When Rh substituting for Ni in 2H-BaNiO3 in P63/mmc (1 in 6) is calculated with r2SCAN (remark: doubtful), the substitution energy is 0.82 eV.
We ran PET-MAD-S 1.6+D3(BJ) (machine-learned potential) on In$_{4}$SSe$_{3}$ in No. 6 and found that its volume is 28.6 Å³ per atom.
We ran r2SCAN on the (110) surface of TaCo2In in Fm-3m (8.6 Å film) and found that its work function is 4.60 eV.
We ran r2SCAN+D3(BJ) on N$_{3}$Sc$_{2}$Y in No. 63 and found that its mean electron mass is 0.40 electron masses.
When neutral Al on the vanadium site (3-fold site) in AlC$_{2}$V$_{3}$ in No. 194 (48-atom cell) is calculated with PBEsol, the density of states within about 0.4 eV of the Fermi level is 0.484 states/eV per atom.
We ran PBEsol on Al$_{3}$Co$_{2}$Nb in No. 123 and found that its lowest optical phonon at the zone centre (negative if imaginary) is 137.9 cm⁻¹.
When O$_{3}$SnSr in No. 74 is calculated with LDA (remark: doubtful: it includes the strain energy of another functional's geometry), the energy of formation is -2.64 eV per atom.
We ran SevenNet-l3i5+D3(BJ) (machine-learned potential) on a neutral Sb interstitial in In3Al4AsSb6 in R3m (42-atom cell, from the pure elements) and found that its defect formation energy is 1.82 eV.
When an AlCuRh$_{2}$(110) slab in No. 225 (8.3 Å film) is calculated with PBEsol, the calculated band gap is 0.00 eV.
When Sn substituting for Ge in Si3C2Ge in P2 (1 in 4) is calculated with r2SCAN (remark: doubtful: the average over energy may be far from the value at the Fermi level itself, and can even change the other way), the density of states within about 0.4 eV of the Fermi level is 0.096 states/eV per atom.
When SrMgGa in Pnma is calculated with r2SCAN, the energy of formation is -0.36 eV per atom.
We ran r2SCAN on neutral Si on the Co site (next to 8 Si) in Co$_{3}$MoSi$_{5}$ in No. 119 (36-atom cell, from the pure elements) and found that its defect formation energy is 2.52 eV.
We ran BEEF-vdW on a neutral Ba vacancy defect (site 2 of 3) in Ba$_{3}$LaO$_{12}$Ti$_{4}$ in No. 123 (40-atom cell, from the pure elements) (remark: doubtful: it includes the strain energy of another functional's geometry) and found that its defect formation energy is 3.80 eV.
We ran PBEsol on a neutral Cu vacancy defect (site 1 of 2) in Cu$_{6}$Ga$_{6}$Zr in No. 12 (26-atom cell) and found that its density of states within about 0.4 eV of the Fermi level is 0.290 states/eV per atom.
When F substituting for C (next to 6 W) in Ti2W3C2N3 in P3m1 (1 in 8) is calculated with PBEsol+DMFT, the largest lasting moment of a d shell in the paramagnet is 0.157 μB and the largest instantaneous moment of a d shell is 1.495 μB.
When a neutral Sc-on-Y antisite (site 2 of 3) in Y5Sc3Sb8 in R-3m (32-atom cell) is calculated with r2SCAN, the mean outward shift of the defect site's first shell of neighbours is -0.077 Å and the largest shift of a host atom is 0.077 Å.
We ran TM on Hg on the Al site in Al$_{2}$MgO$_{4}$ spinel in No. 227 (1 in 16) and found that its calculated widest gap near the Fermi level is 3.240 eV and its calculated gap between filled and empty levels is 0.000 eV.
We ran SevenNet-l3i5 (machine-learned potential) on Fe on the Ir site in IrP$_{2}$ in No. 14 (1 in 12) and found that its substitution energy is 0.49 eV.
When an AlO$_{6}$ScY$_{2}$(11$\bar{2}$0) slab in No. 148 (10.9 Å film) is calculated with r2SCAN, the electron affinity is 1.98 eV.
When Si on the Ga site (site 3 of 3) in Cu$_{6}$Ga$_{6}$Y in No. 12 (1 in 12) is calculated with PET-OMat-S (machine-learned potential), the substitution energy is 0.20 eV.
When an Ag$_{5}$Al$_{3}$(11$\bar{2}$0) slab in No. 160 (5.8 Å film) is calculated with r2SCAN, the work function is 4.11 eV.
When Sb$_{2}$Te$_{3}$ in No. 43 is calculated with PBEsol, the shear modulus (Hill average) is 13.00 GPa, the Young's modulus (Hill average) is 32.94 GPa, the Poisson's ratio (Hill average) is 0.267, the longitudinal speed of sound in a polycrystal is 2.510 km/s, the transverse speed of sound in a polycrystal is 1.415 km/s and the elastic Debye temperature is 147.5 K. When Sb2Te3 (R-3m) is measured, the shear modulus is 18 GPa (polycrystal, 300 K, resonant ultrasound), the Young's modulus is 45 GPa (polycrystal, 300 K, resonant ultrasound), the longitudinal speed of sound is 2.95 km/s (polycrystal, 300 K, resonant ultrasound) and the transverse speed of sound is 1.75 km/s (polycrystal, 300 K, resonant ultrasound). When Sb2Te3 (trigonal, R-3m) is measured, the Debye temperature is 160 K (80 K).
When BiInNi$_{6}$Sn$_{4}$ in No. 38 is calculated with PBEsol, the volume is 17.1 Å³ per atom.
We ran HSE06 on Nb2Ni in P4/nmm and found that its volume is 15.4 Å³ per atom.
We ran mBEEF on a neutral Hf vacancy defect (site 3 of 3) in Hf$_{5}$N$_{6}$Ti in No. 10 (24-atom cell) and found that its density of states within about 0.4 eV of the Fermi level is 0.288 states/eV per atom.
When a neutral Hf interstitial in Hf4GeC2S in P-6m2 (32-atom cell) is calculated with HSEsol, the density of states within about 0.4 eV of the Fermi level is 0.286 states/eV per atom.
When ClLuO$_{3}$Se in No. 62 is calculated with r2SCAN+D4, the volume is 17.5 Å³ per atom.
We ran TASK on the (101) surface of WGe2 in I4/mmm (9.2 Å film) and found that its calculated band gap is 0.00 eV.
When Ta on the Mo site in MoS$_{3}$SeW in No. 2 (1 in 4) is calculated with HSE06+D3(BJ), the calculated widest gap near the Fermi level is 0.748 eV and the calculated gap between filled and empty levels is 0.000 eV.
We ran PBEsol on Sr8Te5Se in C2/m and found that its calculated band gap is 0.00 eV.
We ran r2SCAN on a neutral Y vacancy defect (next to 3 Sn, 3 Te and 2 Y) in Sn$_{3}$Te$_{3}$Y$_{10}$ in No. 189 (32-atom cell) and found that its mean outward shift of the defect site's first shell of neighbours is -0.043 Å and its largest shift of a host atom is 0.227 Å.
When a neutral Ti vacancy (site 1 of 2) in HfZr2Ti2N5 in I4mm (50-atom cell) is calculated with HSE06, the density of states within about 0.4 eV of the Fermi level is 0.276 states/eV per atom.